1. Bi1 Ge1 Sb1 Te4 in R3m: optB88-vdW volume per atom 34 A^3/atom
2. C (carbon) in R-3: PBEsol volume per atom 6 A^3/atom [expt.: C (Fd-3m): volume = 5.67 Å³/atom (313 K, diffraction)]
3. SnAg<sub>2</sub>BaSe<sub>4</sub> in I222: PET-OMat-S (machine-learned potential) volume per atom 30 A^3/atom [expt.: volume = 27.81 Å³/atom (298 K, diffraction)]
4. SiC in Cm: GFN1-xTB (tight binding) volume per atom 12 A^3/atom [expt.: SiC (R3m): volume = 10.35 Å³/atom (diffraction)]